Calculated properties

According to r2SCAN, the (10-1) Bi6Zn2Ru8O27 surface in C2 has a surface energy σ of 1.03 J m⁻². At the r2SCAN+rVV10 level, La4GaTe3 in P2/c shows a volumetric mass density of 6.25 g cm⁻³, a signed distance to the hull of all other phases (positive above) of 9 meV/atom, an atomization energy per atom of 4.99 eV/atom and a D(EF) of 0.38 per eV per atom. According to r2SCAN, CrMnSb2 in P-3m1 has a highest magnetic moment on any atom of 3.95 Bohr magnetons, a saturation magnetization of 0.95 T, a magnitude of the spin polarisation P at the Fermi energy of 64 % and an energy advantage of parallel spin alignment over the best alternative arrangement of 53 meV per magnetic atom. At the r2SCAN level, Hf3Pt4Sb4 in I-42m shows an average volume per atom of 22.9 Å³/atom. According to r2SCAN, the (010) Sc5Se2 surface in C2/c has a surface energy σ of 1.13 J m⁻². According to r2SCAN, Al2SiTe in P-3m1 has a volumetric mass density of 3.26 g cm⁻³, a signed distance to the hull of all other phases (positive above) of 53 meV/atom and an atomization energy per atom of 3.71 eV/atom. At the r2SCAN+rVV10 level, the (11-20) surface of hexagonal antiperovskite Ba3SbN in P63/mmc shows a surface energy σ of 0.70 J m⁻². According to HSE06, stannite CuZn2GaSe4 in I-42m has a calculated energy gap of 1.76 eV. According to r2SCAN, Nb2CoB2 in P4/mbm has a magnetization M of 0.41 μ_B/atom. At the diffusion Monte Carlo on cohesion (with LDA's fixed nodes, against r2SCAN) level, Sr2Mg(CO3)3 in P31c shows a DMC correction to the cohesive energy of -0.10 eV/atom. At the derived from r2SCAN and from the RPA on formation and cohesion (on r2SCAN's orbitals) level, YPd4Au3 in Pmma shows an absolute difference between the RPA and DFT formation energies of 0.014 eV/atom. At the PBEsol+DMFT at 600 K with a fixed double counting, paramagnetic level, TiPdSi in Pnma shows a DMFT bandgap Eg in the PM phase of 0.0 eV, a m*/m_band (DMFT) of 1.18, a DMFT Sommerfeld coefficient per mole of formula units of 1.0 mJ/(mol K²), a maximum root-mean-square z component of the instantaneous local moment in DMFT of 1.63 Bohr magnetons and a largest persistent on-site moment along one axis in the paramagnetic DMFT solution of 0.09 Bohr magnetons. At the r2SCAN+U+rVV10 level, NiWO4 in P2/c shows an average volume per atom of 10.6 Å³/atom. When it is measured, the volume is 10.65 Å³/atom (diffraction). At the r2SCAN level, the (112) Pt3Ge surface in I4/mcm shows a surface energy σ of 1.52 J m⁻². According to HSE06, CdInAlSe4 in I-4 has a calculated energy gap of 2.35 eV. At the r2SCAN level, the (201) Sn4S5 surface in C2/m shows a surface energy σ of 0.12 J m⁻². According to HSE06, MgAs2O6 in P-31m has a formation energy of -1.66 eV/atom. According to r2SCAN+rVV10, ordered MgTe0.25Se0.75 in P-43m has an average volume per atom of 27.8 Å³/atom. At the r2SCAN level, the (001) GdNi2B2 surface in I4/mmm shows a surface energy σ of 1.83 J m⁻². At the r2SCAN+rVV10 level, Rb2Na4Co2O5 in P42/mnm shows a highest magnetic moment on any atom of 2.21 Bohr magnetons, a saturation magnetization of 0.00 T and an energy advantage of parallel spin alignment over the best alternative arrangement of -110 meV per magnetic atom. At the r2SCAN level, the (10-14) Sr2ZnGeSi2 surface in P63/mmc shows a work function φ of 3.46 eV. At the r2SCAN+rVV10 level, LiSiBO4 in I-4 shows a magnetization M of 0.00 μ_B/atom. At the diffusion Monte Carlo on cohesion (with LDA's fixed nodes, against r2SCAN+rVV10) level, rock-salt MgS in Fm-3m shows a DMC correction to the cohesive energy of -0.23 eV/atom. According to r2SCAN, B2 CaTl has a volumetric mass density of 7.09 g cm⁻³, a signed distance to the hull of all other phases (positive above) of -66 meV/atom, an atomization energy per atom of 2.62 eV/atom and a D(EF) of 0.44 per eV per atom. At the r2SCAN+rVV10 level, stibioclaudetite (SbAsO3) shows a magnetization M of 0.00 μ_B/atom. At the r2SCAN level, the (112) surface of LiAu2Cd in I-4m2 shows a work function φ of 4.29 eV. According to GW (G0W0@r2SCAN), Na2H2P2O7·6H2O in C2/c has a calculated energy gap of 9.31 eV. According to r2SCAN+U, Zn2V4O9 in P-1 has a formation energy of -2.25 eV/atom. At the r2SCAN+rVV10 level, the (010) Hg2CdTeSe2 surface in Cmc21 shows a surface energy σ of 0.28 J m⁻². At the r2SCAN+rVV10 level, the (103) MgGa2S4 surface in I-4 shows a surface energy σ of 0.81 J m⁻². At the r2SCAN+U level, InGaO3 in Pnma (without spin polarization) shows a volumetric mass density of 7.35 g cm⁻³. At the r2SCAN, Reuss's bound at 300 K level, Na6Ag7 in R-3m shows a bulk modulus (Reuss bound) at 300 K calculated with r²SCAN of 30.6 GPa.